r²SCAN+rVV10 predicts that CsDyBeTe3 [Cmcm] has an average volume per atom of 35 Å³ per atom.
r²SCAN+rVV10, from the optical spectrum gives Zr4TaN4 [I4/m] a free-carrier plasma energy of 3.55 eV.
HSE predicts that In4Te3 [Pnnm] has a calculated energy gap of 0.5 eV. When it is measured, the band gap is 0.46 eV.
phonons at Γ and the response to a field (r²SCAN+rVV10) gives CaSnF4 [P4/mmm] an effective polar phonon frequency in energy units of 43 meV.